Simulation summary

D03 Fe3Ga (Fm-3m) by rev-vdW-DF2 -> net magnetic moment μ 1.50 Bohr magnetons per atom
BaCuSeF (P4/nmm), on the r2SCAN structure by DD-r2SCANH with spin-orbit coupling -> calculated bandgap energy 2.94 eV; vs experimental value: band gap = 3.0 eV (P4/nmm, 298 K, bulk, undoped)
PrNi (Cmcm) by HSE06+D3 -> lattice parameter a 3.700 Å, b 10.256 Å, c-axis length 4.382 Å; vs experimental value: a = 3.831, b = 10.543, c = 4.369 Å (diffraction, on the paper's own axes)
Ba2YbTaO6 (Fm-3m) by r2SCAN+D4 -> calculated bandgap energy 0.89 eV
L12 Cu3Au (Pm-3m) by r2SCAN0 -> bulk modulus 147 GPa; vs experimental value: bulk modulus = 152 GPa
Ba2BiInS5 (Cmc21) by r2SCANh -> ΔHf -1.52 eV/atom
A15 V3Ga by rVV10 -> longitudinal sound speed 5.46 km/s, shear wave velocity 1.77 km/s, Debye temperature θD 248 K; vs experimental value: Debye temperature = 310 K (A15, calorimetric)
cristobalite-like BPO4 by PBE+D3 -> optical dielectric constant 2.65; vs experimental value: electronic permittivity = 2.7 (tetragonal I-4, single crystal, in the basal plane, 300 K, FTIR reflectivity)